Computed values

1. ZnGeN2 (Pna21), on the lattice of ZnSiN2: PBEsol calculated band gap 2.38 eV [experiment: unstrained ZnGeN2 (Pna21): band gap 3.2 eV (powder, diffuse reflectance at room temperature)]
2. vacancy-ordered double perovskite HfCs2I6, +3% isotropic strain within the (110) plane: RPBE energy relative to the unstrained cell 2.047 meV/atom, mean in-plane stress, positive in tension 0.195 GPa
3. BiGaO3 (Pm-3m): PBEsol bulk modulus 190 GPa
4. Hf3GeO8 (Amm2): PBEsol volume 10.7 Å³/atom